Simulation summary

compound; symmetry; system; theory; calculated band gap [eV]; experiment
anatase TiO₂; I4₁/amd, #141; +2% equibiaxial strain in (001), other strain components zero; PBE0; 4.24; unstrained TiO2 (I41/amd): optical gap = 3.2 eV (the edge, not the first allowed direct transition, at room temperature, by optical absorption)
WO3; P4/nmm; -; GGA-PBE; 0.58; WO3 (monoclinic, P21/c): band gap = 2.8 eV